Calculated properties

We ran r2SCAN+rVV10 on ZnGeTeO6 (P42nm) and found that its density is 6.46 g/cm³, its energy above competing phases is 8 meV/atom and its cohesive energy is 4.33 eV/atom.

When Zn5Fe2 (P4/mbm) is calculated with r2SCAN, the mean energy of a set of vacancies is 0.92 eV.

When scheelite-type yttrium orthovanadate (I41/a) is calculated with r2SCAN+rVV10, the theoretical band gap is 3.17 eV. Experiment gives YVO4 (zircon, I41/amd) a band gap of 3.8 eV (single crystal, optical absorption and reflectance).

We ran HSE06, of the electrons alone, at long wavelengths on brookite titanium dioxide (Pbca) and found that its refractive index is 2.368 and its birefringence is 0.096. When TiO2 (Pbca) is measured, the refractive index is 2.63 (brookite) and the size of the birefringence is 0.1173 (brookite, at 589 nm, 298 K).

When Sn15Cu48Ru (Fmm2) is calculated with r2SCAN, the bulk modulus is 125 GPa.

We ran r2SCAN+rVV10 on SrPtP2O8 (C2/m) and found that its volume is 12.5 Å³/atom.

When K4P3 (Cmcm) is calculated with r2SCAN, the density is 1.97 g/cm³, the energy above competing phases is -1 meV/atom and the cohesive energy is 2.46 eV/atom.

When ordered Mg0.2Zn0.8S (P3m1) is calculated with r2SCAN, the binding energy of a hydrogen-like donor is 48.9 meV, the orbital radius of a hydrogen-like donor is 18.2 Å and the static permittivity that screens a point charge is 8.1.

When Ni4Mg2C (I41/amd) is calculated with PBEsol, the bulk modulus is 146 GPa.

We ran r2SCAN+rVV10 on ScCeSb (I4/mmm) and found that its energy of formation is -0.96 eV/atom.

We ran a calculation of effective masses (r2SCAN on HSE06's structure, without spin-orbit coupling) on InMg2SbN4 (Pmn21) and found that its density-of-states mass of the electrons is 0.18 mₑ, its density-of-states mass of the holes is 2.03 mₑ, its mean hole mass is 1.48 mₑ, its electrons' least distance to the next band, among the states near their edge is 2.18 eV, its electron mass in the lightest direction is 0.17 mₑ and its electron mass in the heaviest direction is 0.20 mₑ.

When Li2Sr2Zn15 (R-3m) is calculated with r2SCAN, the volume is 16.7 Å³/atom.